First-principles data

Calculations on spinel ZnCr<sub>2</sub>S<sub>4</sub> [Fd-3m, No. 227] with HSEsol yield an orientation-averaged shear modulus G of 48.2 GPa, an isotropic Young's modulus of 125 GPa, a ν (polycrystalline) of 0.298, an elastic stiffness coefficient c<sub>11</sub> of 153 GPa, an elastic stiffness coefficient c<sub>12</sub> of 78.4 GPa and an elastic stiffness coefficient c<sub>13</sub> of 78.4 GPa.

With PBE, we obtain for titanite-type CaSi<sub>2</sub>O<sub>5</sub> [C2/c, No. 15] an orientation-averaged shear modulus G of 76.3 GPa, an isotropic Young's modulus of 198 GPa, a ν (polycrystalline) of 0.295, an elastic stiffness coefficient c<sub>11</sub> of 238 GPa, an elastic stiffness coefficient c<sub>12</sub> of 83.8 GPa and an elastic stiffness coefficient c<sub>13</sub> of 84.5 GPa.

When KMgF3 (Pm-3m) is measured, the shear modulus is 48.75 GPa (cubic perovskite, 293 K, Hill average of single-crystal elastic constants, ultrasonic pulse), the Poisson's ratio is 0.233 (cubic perovskite, 293 K, Hill average of single-crystal elastic constants, ultrasonic pulse), the C11 is 138.5 GPa (298 K, ultrasonic pulse superposition) and the C12 is 44.1 GPa (298 K, ultrasonic pulse superposition). With revPBE+D3, we obtain for perovskite KMgF<sub>3</sub> [Pm-3m, No. 221] an orientation-averaged shear modulus G of 44.3 GPa, an isotropic Young's modulus of 108 GPa, a ν (polycrystalline) of 0.223, an elastic stiffness coefficient c<sub>11</sub> of 123 GPa, an elastic stiffness coefficient c<sub>12</sub> of 36.1 GPa and an elastic stiffness coefficient c<sub>13</sub> of 36.1 GPa.

In experiments on CdGeAs2 (I-42d), the shear modulus is 29.5 GPa, the Young's modulus is 76 GPa, the Poisson's ratio is 0.32, the C11 is 98 GPa (single crystal), the C12 is 60.5 GPa (single crystal) and the C13 is 59.7 GPa (tetragonal, single crystal, 298 K). With HSE06+D3, we obtain for chalcopyrite CdGeAs<sub>2</sub> an orientation-averaged shear modulus G of 33.1 GPa, an isotropic Young's modulus of 85.7 GPa, a ν (polycrystalline) of 0.295, an elastic stiffness coefficient c<sub>11</sub> of 102 GPa, an elastic stiffness coefficient c<sub>12</sub> of 54.0 GPa and an elastic stiffness coefficient c<sub>13</sub> of 56.1 GPa.

As measured, EuS (Fm-3m) has a C11 of 130 GPa (ultrasonic velocity) and a C12 of 11 GPa (ultrasonic velocity). With r2SCAN, we obtain for rock salt EuS an orientation-averaged shear modulus G of 41.0 GPa, an isotropic Young's modulus of 98.4 GPa, a ν (polycrystalline) of 0.200, an elastic stiffness coefficient c<sub>11</sub> of 141 GPa, an elastic stiffness coefficient c<sub>12</sub> of 11.2 GPa and an elastic stiffness coefficient c<sub>13</sub> of 11.2 GPa.

When NaCl (Fm-3m) is measured, the shear modulus is 14.7 GPa (halite, 298 K), the Young's modulus is 38 GPa (cubic, 293 K, polycrystal average from single-crystal data), the Poisson's ratio is 0.25 (cubic, polycrystal, 293 K), the C11 is 49 GPa (rock salt) and the C12 is 12.4 GPa (rock-salt, single crystal, 298 K). Calculations on rock salt NaCl [Fm-3m, No. 225] with HSE06 yield an orientation-averaged shear modulus G of 15.3 GPa, an isotropic Young's modulus of 38.1 GPa, a ν (polycrystalline) of 0.246, an elastic stiffness coefficient c<sub>11</sub> of 50.7 GPa, an elastic stiffness coefficient c<sub>12</sub> of 12.1 GPa and an elastic stiffness coefficient c<sub>13</sub> of 12.1 GPa.

Experiment gives Ca3Cr2Si3O12 (Ia-3d) a shear modulus of 92 GPa (uvarovite, garnet, single crystal, 298 K), a C11 of 304 GPa (uvarovite, garnet, single crystal, 298 K) and a C12 of 91 GPa (uvarovite, garnet, single crystal, 298 K). With r2SCAN, we obtain for Ca3Cr2Si3O12 [Ia-3d] an orientation-averaged shear modulus G of 95.6 GPa, an isotropic Young's modulus of 240 GPa, a ν (polycrystalline) of 0.253, an elastic stiffness coefficient c<sub>11</sub> of 311 GPa, an elastic stiffness coefficient c<sub>12</sub> of 87.0 GPa and an elastic stiffness coefficient c<sub>13</sub> of 87.0 GPa.

When CdSe (F-43m) is measured, the Young's modulus is 53 GPa (film, on GaSb (211)B substrate, nanoindentation). When CdSe (P63mc) is measured, the shear modulus is 15 GPa (polycrystal, 298 K) and the Poisson's ratio is 0.37. With r2SCAN+rVV10, we obtain for zinc blende CdSe an orientation-averaged shear modulus G of 14.4 GPa, an isotropic Young's modulus of 39.8 GPa, a ν (polycrystalline) of 0.377, an elastic stiffness coefficient c<sub>11</sub> of 64.6 GPa, an elastic stiffness coefficient c<sub>12</sub> of 48.8 GPa and an elastic stiffness coefficient c<sub>13</sub> of 48.8 GPa.

With PBE, we obtain for szomolnokite (FeSO4·H2O) [C2/c] an orientation-averaged shear modulus G of 23.7 GPa, an isotropic Young's modulus of 60.6 GPa, a ν (polycrystalline) of 0.276, an elastic stiffness coefficient c<sub>11</sub> of 107 GPa, an elastic stiffness coefficient c<sub>12</sub> of 51.9 GPa and an elastic stiffness coefficient c<sub>13</sub> of 26.4 GPa.

With vdW-DF3-opt2, we obtain for spinel MnV<sub>2</sub>O<sub>4</sub> an orientation-averaged shear modulus G of 42.3 GPa, an isotropic Young's modulus of 117 GPa, a ν (polycrystalline) of 0.387, an elastic stiffness coefficient c<sub>11</sub> of 229 GPa, an elastic stiffness coefficient c<sub>12</sub> of 146 GPa and an elastic stiffness coefficient c<sub>13</sub> of 146 GPa.

Experimentally, Bi12TiO20 (I23) has a C11 of 125 GPa (295 K) and a C12 of 26 GPa (295 K, piezoelectric resonance). Calculations on sillenite Bi<sub>12</sub>TiO<sub>20</sub> with revTPSS yield an orientation-averaged shear modulus G of 32.8 GPa, an isotropic Young's modulus of 83.0 GPa, a ν (polycrystalline) of 0.264, an elastic stiffness coefficient c<sub>11</sub> of 123 GPa, an elastic stiffness coefficient c<sub>12</sub> of 26.3 GPa and an elastic stiffness coefficient c<sub>13</sub> of 26.3 GPa.

In the lab, Lu2O3 (Ia-3) shows a shear modulus of 69.31 GPa (Mn2O3 type, polycrystal, 293 K, 96% dense, resonance), a Young's modulus of 200 GPa (ceramic) and a Poisson's ratio of 0.287 (polycrystal, 95.7% dense, 293 K, sonic resonance). With PBE+D3, we obtain for cubic Lu<sub>2</sub>O<sub>3</sub> an orientation-averaged shear modulus G of 69.7 GPa, an isotropic Young's modulus of 182 GPa, a ν (polycrystalline) of 0.303, an elastic stiffness coefficient c<sub>11</sub> of 233 GPa, an elastic stiffness coefficient c<sub>12</sub> of 114 GPa and an elastic stiffness coefficient c<sub>13</sub> of 114 GPa.